Computed values

| Crystal | Space group | Functional | Formation energy [eV per atom] | observed |
|---|---|---|---|---|
| gamma-Si3N4 | Fd-3m | PBEsol | -1.14 | formation enthalpy = -776 kJ/mol (powder, oxide melt drop solution calorimetry) |
| beta-BeI2 | - | vdW-DF3-opt2 | -0.56 | BeI2 (phase not stated): formation enthalpy = -192.5 kJ/mol (298.15 K) |
| half-Heusler HfNiSn | F-43m | PBE+D3 | -0.65 | - |
| CaF2 | Fm-3m | PBE | -3.92 | formation enthalpy = -1215 kJ/mol (fluorite, 298 K) |
| monoclinic GeP | - | r2SCANh | -0.03 | formation enthalpy = -25.12 kJ/mol (298 K, dissociation pressure) |
| Sc5Sn3 | P6_3/mcm, hexagonal | PBE0 | -0.75 | - |
| spinel Cr2HgS4 | - | optB88-vdW | -0.65 | - |
| stannite CoCu2S4Sn | - | vdW-DF3-opt2 | -0.36 | - |
| Magnéli phase O7Ti4 | - | PBE | -2.98 | formation enthalpy = -3389.6 kJ/mol, or -3.1937 eV/atom (298 K) |
| In2O4Sr | Pnma, orthorhombic | revTPSS | -2.04 | - |
| antifluorite Li2Se | - | PBEsol | -1.26 | formation enthalpy = -1.388 eV/atom |
| calcite-type FeBO3 | R-3c | optB88-vdW | -2.01 | - |
| OSTh | P4/nmm, tetragonal | B3LYP | -3.35 | - |
| chalcopyrite AgInS2 | I-42d, tetragonal | r2SCAN+D3 | -0.56 | - |
| CsCuS3Zr | Cmcm, orthorhombic | optB86b-vdW | -1.39 | - |
| Cs2Ge3MgSe8 | P2_12_12_1, orthorhombic | PBE+D3 | -0.71 | - |
| Fe7C3 | Pnma | BEEF-vdW | 0.12 | - |
| scacchite (Cl2Mn) | R-3m, rhombohedral | revPBE | -1.11 | formation enthalpy = -481.3 kJ/mol (scacchite, 298.15 K) |
| PtTe | R-3m, rhombohedral | vdW-DF-cx | -0.31 | - |
| spinel MnCr2S4 | Fd-3m | revTPSS | -0.74 | - |
| SbSBr | Pnma | optB86b-vdW | -0.49 | - |
| Ge3O11Pb5 | P3, trigonal | PBEsol | -1.45 | - |
| Mn3Sn | P63/mmc | LDA | 0.23 | - |
| BaOSZn | Cmcm, orthorhombic | PBE | -1.80 | - |
| BaO5Tm2Zn | Pnma, orthorhombic | PBE+D3 | -3.00 | - |
| LiGaSe2 | Pna21 | HSE06 | -1.04 | - |
| Cd4P2I3 | Pbca | r2SCAN0 | -0.53 | - |
| BO2Rb | R-3c, rhombohedral | B3LYP | -2.48 | formation enthalpy = -232 kcal/mol (298 K) |
| α-H2Mg | - | PBE | -0.18 | formation enthalpy = -74.5 kJ/mol (rutile type, 298 K) |
| alpha-Sr3(PO4)2 | R-3m | optB88-vdW | -3.14 | formation enthalpy = -985.4 kcal/mol (298 K) |
| beta-FeSi2 | - | MS2 | -0.24 | formation enthalpy = -19.4 kcal/mol (β-lebeauite, 298 K) |
| Na3AlF6 | P21/c | PET-MAD (a learned potential that was trained on r2SCAN), at its own relaxed structure and not DFT's | -3.42 | formation enthalpy = -758 kcal/mol (298 K) |